Calculated properties

3C-silicon carbide (1 1 0) surface (F$\bar{4}$3m, #216), hydrogen-terminated film, 10.8 Å thick | revPBE | calculated lowest direct bandgap 1.971 eV [measured: bulk SiC (3C, F-43m): smallest direct gap = 6.0 eV (298 K)]
chromium(III) fluoride (R$\bar{3}$c, #167), Fe incorporated on the Cr sublattice, sublattice concentration 1/8 | PBEsol (remark: doubtful: the moment doesn't fit the electron count, so bands are partly filled on this k-mesh) | total spin magnetic moment of the cell 25.71 μB | maximum spin magnetic moment on a single atom 4.067 μB
Sc3InGa2N6 (C2/m) | PBEsol | transverse acoustic velocity v$_{T}$ in polycrystalline form 4.203 km/s | θ$_{D}$ from the mean sound velocity 630.6 K
SnSiO$_{4}$ (P$\bar{4}$2$_{1}$m, #113), neutral O vacancy (3-fold site), 24 atoms per supercell | HSE06@PBE | calculated width of the largest electronic gap close to E$_{F}$ 2.898 eV | calculated E$_{LUMO}$ − E$_{HOMO}$ 2.898 eV
MgCd$_{2}$Zn$_{3}$O$_{6}$ (magnesium cadmium zinc oxide) (C2, #5) | r2SCAN (remark: doubtful: it includes the strain energy of another functional's geometry) | formation enthalpy -1.65 eV per atom
NbWMo$_{2}$Se$_{8}$ (niobium tungsten molybdenum selenide) (P3m1, #156) | revPBE | density of states within about 0.4 eV of the Fermi energy 0.217 states/eV per atom
LaYTaNbO$_{8}$ (P2, #3) | SevenNet-l3i5 (machine-learned potential) | formation enthalpy -3.16 eV per atom
Sc3Ga2N5 (R-3m) | LDA | static dielectric constant κ 44.5
In$_{2}$AlAs$_{3}$ (indium aluminum arsenide) (Cm, #8), neutral In vacancy, 30-atom simulation cell, with respect to the elemental phases | PBE (remark: doubtful) | energy of formation 3.32 eV
CdTiCl6 (C2), sheet, 1 layer | LAK | VBM depth below vacuum 8.30 eV
Al$_{2}$BN$_{3}$ (Cmc2$_{1}$, #36) | PBEsol | mean atomic volume 8.7 Å^3/atom
SnSiGe$_{2}$ (Fmm2, #42) | PBEsol | density of states within about 0.4 eV of the Fermi energy 0.371 states/eV per atom
Sr3Ta2NbO9 (P-3m1) | PBE (remark: doubtful: it includes the strain energy of another functional's geometry) | formation enthalpy -2.91 eV per atom
In4TeSeS2 (Pm) | r2SCAN+D4 | harmonic mean of the directional hole effective masses 0.297 mₑ
TaW3Se8 (Pmm2) | PBEsol (remark: doubtful) | density of states within about 0.4 eV of the Fermi energy 0.255 states/eV per atom
PbCdSnTe$_{3}$ (lead cadmium tin telluride) (P3m1, #156) | r2SCAN | unit-cell edge length a 4.486 angstrom | length of lattice vector c 10.92 angstrom
wurtzite zinc selenide (10$\bar{1}$0) surface, thickness t = 14.0 Å | GLLB-SC | calculated lowest direct bandgap 2.705 eV [measured: ZnSe (P63mc): band gap = 2.87 eV (at 15 K, by transmission spectroscopy, on a single crystal)]
rock-salt indium nitride | PBE | unit-cell edge length a 4.708 angstrom
AlWCN (11$\bar{2}$0) surface (P3m1, #156), thickness t = 4.7 Å | PET-OMat-S (machine-learned potential) | E$_{surf}$ 1.68 J/m2
Bi$_{2}$Sb$_{2}$SeTe$_{5}$, 2D sheet | r2SCAN+D3(BJ) (remark: doubtful) | VBM depth below vacuum 5.33 eV
HfTiN2 (P4/mmm), (110) surface, 8.8 Å film | LDA (remark: doubtful: it includes the strain energy of another functional's geometry) | E$_{surf}$ 1.80 J/m2
wurtzite aluminum antimonide (P6$_{3}$mc, #186) | PET-MAD-S 1.6 (machine-learned potential) | mean atomic volume 29.5 Å^3/atom [measured: AlSb (F-43m): volume = 28.86 Å³/atom (diffraction)]
fcc La (Fm-3m) | LDA | bulk elastic modulus 30 GPa [measured: bulk modulus = 24.8 GPa (fcc)]
K2Au2GeSe4, (010) film, about 10 Å thick (on the ordered crystal's own axes) | PBE | E$_{vac}$ − E$_{CBM}$ 3.64 eV